First-principles data

With DFT-PBEsol, we obtain for cubic perovskite LaGaO₃ an isotropic shear modulus μ (Hill approximation) of 109.2 GPa, a Young's modulus (Voigt–Reuss–Hill average) of 275.9 GPa, a ΔE relative to R3̄c of 50.73 meV atom⁻¹, a Poisson's ratio (Hill) of 0.263 and a polycrystalline longitudinal elastic wave velocity v_l of 6.790 km/s.
With PET-MAD-S 1.6 (machine-learned potential), we obtain for tetragonal ordered InP₀.₅As₀.₅ in P4̄m2, no. 115 an isotropic shear modulus μ (Hill approximation) of 26.89 GPa, a Young's modulus (Voigt–Reuss–Hill average) of 70.22 GPa, a C11 of 102.6 GPa, a C12 of 29.03 GPa, a C13 of 48.88 GPa and a C33 of 82.39 GPa.
With PET-MAD-S 1.6 (machine-learned potential), we obtain for cubic Laves phase YPt₂ an isotropic shear modulus μ (Hill approximation) of 70.94 GPa, a Young's modulus (Voigt–Reuss–Hill average) of 184.2 GPa, a C11 of 222.3 GPa, a C12 of 117.1 GPa, a C44 of 86.67 GPa and a Poisson's ratio (Hill) of 0.298.
With SevenNet-l3i5+D3(BJ) (machine-learned potential), we obtain for orthorhombic ordered Sn₀.₅Si₀.₅O₂ in C222₁, no. 20 an isotropic shear modulus μ (Hill approximation) of 15.12 GPa, a Young's modulus (Voigt–Reuss–Hill average) of 33.82 GPa, a highest Γ-point phonon frequency of the simulation cell of 982.0 cm-1, a Poisson's ratio (Hill) of 0.118, a polycrystalline longitudinal elastic wave velocity v_l of 3.026 km/s and a transverse sound velocity v_t of the polycrystalline aggregate of 1.991 km/s.
With DFT-PBE, we obtain for cubic GeTiO₃ in Pm3̄m, no. 221 an isotropic shear modulus μ (Hill approximation) of 82.84 GPa, a Young's modulus (Voigt–Reuss–Hill average) of 215.5 GPa, a C11 of 307.9 GPa, a C12 of 116.3 GPa and a C44 of 75.18 GPa.
Calculations on trigonal ZrWN₂ in P3̄m1, no. 164 with MACE-MPA-0 (machine-learned potential) yield an isotropic shear modulus μ (Hill approximation) of 108.0 GPa, a Young's modulus (Voigt–Reuss–Hill average) of 287.8 GPa, a C11 of 396.2 GPa, a C12 of 190.9 GPa, a C13 of 236.7 GPa and a C33 of 500.6 GPa.
With LAK, we obtain for cubic ordered Sn₀.₅Ge₀.₅ in F4̄3m, no. 216 an isotropic shear modulus μ (Hill approximation) of 35.06 GPa, a Young's modulus (Voigt–Reuss–Hill average) of 84.37 GPa, a C11 of 81.18 GPa, a C12 of 30.44 GPa and a C44 of 43.55 GPa.
Calculations on trigonal GaAlNP in P3m1, no. 156 with DFT-PBEsol yield an isotropic shear modulus μ (Hill approximation) of 61.64 GPa, a Young's modulus (Voigt–Reuss–Hill average) of 157.6 GPa, a C11 of 202.6 GPa, a C12 of 82.27 GPa, a C13 of 61.57 GPa and a C33 of 253.3 GPa.
Calculations on rock-salt MgS in Fm3̄m, no. 225 with MACE-MPA-0 (machine-learned potential) yield an isotropic shear modulus μ (Hill approximation) of 49.29 GPa, a Young's modulus (Voigt–Reuss–Hill average) of 121.2 GPa, a C11 of 131.4 GPa, a C12 of 46.27 GPa and a C44 of 54.34 GPa.
Calculations on Hf3Ti3CN5 in P2/m with PET-MAD-S 1.6 (machine-learned potential) yield an isotropic shear modulus μ (Hill approximation) of 150.5 GPa, a Young's modulus (Voigt–Reuss–Hill average) of 372.6 GPa, a Poisson's ratio (Hill) of 0.238, a polycrystalline longitudinal elastic wave velocity v_l of 6.696 km/s, a transverse sound velocity v_t of the polycrystalline aggregate of 3.926 km/s and a Θ_D (elastic) of 586.5 K.
With rigid-ion Morse (force field), we obtain for orthorhombic ordered Mg₀.₄Zn₀.₆O in Imm2, no. 44 an isotropic shear modulus μ (Hill approximation) of 34.63 GPa, a Young's modulus (Voigt–Reuss–Hill average) of 95.90 GPa, a Poisson's ratio (Hill) of 0.385, a polycrystalline longitudinal elastic wave velocity v_l of 6.370 km/s, a transverse sound velocity v_t of the polycrystalline aggregate of 2.757 km/s and a Θ_D (elastic) of 406.9 K.
Calculations on trigonal EuSnN₂ in P3m1, no. 156 with PET-OMat-S (machine-learned potential) yield an isotropic shear modulus μ (Hill approximation) of 18.74 GPa, a Young's modulus (Voigt–Reuss–Hill average) of 52.29 GPa, a C11 of 111.9 GPa, a C12 of 68.88 GPa, a C13 of 70.08 GPa and a C33 of 106.4 GPa.
With MACE-MPA-0 (machine-learned potential), we obtain for trigonal LaYAl₂O₆ in P3̄m1, no. 164 an isotropic shear modulus μ (Hill approximation) of 35.46 GPa, a Young's modulus (Voigt–Reuss–Hill average) of 98.52 GPa, a C11 of 149.7 GPa, a C12 of 137.7 GPa, a C13 of 133.7 GPa and a C33 of 268.9 GPa.
With PET-OMat-S (machine-learned potential), we obtain for rhombohedral ordered PbS₀.₅Se₀.₅ in R3̄m, no. 166 an isotropic shear modulus μ (Hill approximation) of 24.32 GPa, a Young's modulus (Voigt–Reuss–Hill average) of 62.44 GPa, a C11 of 79.46 GPa, a C12 of 27.16 GPa, a C13 of 38.28 GPa and a C33 of 66.81 GPa.
Calculations on orthorhombic Re₃Fe₃Ni₂ in Amm2, no. 38 with MACE-MPA-0 (machine-learned potential) yield an isotropic shear modulus μ (Hill approximation) of 90.33 GPa and a Young's modulus (Voigt–Reuss–Hill average) of 239.0 GPa.
With PET-OMAD-S (machine-learned potential), we obtain for tetragonal AuAg₉InSn in P4mm, no. 99 an isotropic shear modulus μ (Hill approximation) of 28.60 GPa, a Young's modulus (Voigt–Reuss–Hill average) of 78.68 GPa, a C11 of 132.1 GPa, a C12 of 92.05 GPa, a C13 of 92.46 GPa and a C33 of 130.9 GPa.
Calculations on h-ScN in P63/mmc with PET-MAD-S 1.6 (machine-learned potential) yield an isotropic shear modulus μ (Hill approximation) of 67.91 GPa, a Young's modulus (Voigt–Reuss–Hill average) of 177.8 GPa, a Poisson's ratio (Hill) of 0.309, a polycrystalline longitudinal elastic wave velocity v_l of 8.172 km/s, a transverse sound velocity v_t of the polycrystalline aggregate of 4.298 km/s and a Θ_D (elastic) of 603.7 K. In experiments on ScN (Fm-3m), the Debye temperature is 721 K.
With SevenNet-0 (machine-learned potential), we obtain for orthorhombic Hf₂CoNi₃Si₄ in C222, no. 21 an isotropic shear modulus μ (Hill approximation) of 41.90 GPa and a Young's modulus (Voigt–Reuss–Hill average) of 116.3 GPa.
Calculations on wurtzite GaAs in P6₃mc, no. 186 (on the lattice of AlAs) with MACE-MPA-0 (machine-learned potential) yield an isotropic shear modulus μ (Hill approximation) of 32.57 GPa, a Young's modulus (Voigt–Reuss–Hill average) of 84.52 GPa, a C11 of 115.6 GPa, a C12 of 53.38 GPa, a C13 of 35.77 GPa and a C33 of 146.0 GPa. When unstrained GaAs (F-43m) is measured, the shear modulus is 46.6 GPa and the Young's modulus is 119 GPa (single crystal).
With PET-OMat-S (machine-learned potential), we obtain for Hf2TaNb2C5 in C2/m an isotropic shear modulus μ (Hill approximation) of 179.1 GPa, a Young's modulus (Voigt–Reuss–Hill average) of 439.7 GPa, a Poisson's ratio (Hill) of 0.228, a polycrystalline longitudinal elastic wave velocity v_l of 6.778 km/s, a transverse sound velocity v_t of the polycrystalline aggregate of 4.025 km/s and a Θ_D (elastic) of 583.3 K.
With Stillinger-Weber (force field), we obtain for tetragonal ordered HgS₀.₅Te₀.₅ in P4̄m2, no. 115 (on the lattice of Cd2STe) an isotropic shear modulus μ (Hill approximation) of 16.33 GPa, a Young's modulus (Voigt–Reuss–Hill average) of 44.23 GPa, a C11 of 67.55 GPa, a C12 of 36.67 GPa, a C13 of 44.56 GPa and a C33 of 70.96 GPa.
Calculations on tetragonal MnPtSn in P4₂/mmc, no. 131 with MACE-MPA-0 (machine-learned potential) yield an isotropic shear modulus μ (Hill approximation) of 32.27 GPa, a Young's modulus (Voigt–Reuss–Hill average) of 88.37 GPa, a C11 of 153.2 GPa, a C12 of 79.74 GPa, a C13 of 96.09 GPa and a C33 of 171.0 GPa.
Calculations on open-framework Si (Si24) in Cmcm, no. 63 with SCC-DFTB (tight binding) yield an isotropic shear modulus μ (Hill approximation) of 49.56 GPa, a Young's modulus (Voigt–Reuss–Hill average) of 124.5 GPa, a relative energy (diamond lattice taken as zero) of 129.0 meV atom⁻¹, a Poisson's ratio (Hill) of 0.256 and a Vickers hardness (empirical model) of 7.484 GPa. Experimentally, Si (Fd-3m) has a shear modulus of 68.9 GPa, a Poisson's ratio of 0.22 (298 K) and a Vickers hardness of 12 GPa. Experimentally, Si (phase not stated) has a Young's modulus of 160 GPa (polycrystal, microscale structure).
Calculations on orthorhombic Hf₂Ag in Cmcm, no. 63 with PET-OMat-S (machine-learned potential) yield an isotropic shear modulus μ (Hill approximation) of 35.02 GPa, a Young's modulus (Voigt–Reuss–Hill average) of 94.44 GPa, a highest Γ-point phonon frequency of the simulation cell of 155.0 cm-1 and a relative energy E_rel (reference: I4/mmm ordering) of 206.8 meV atom⁻¹.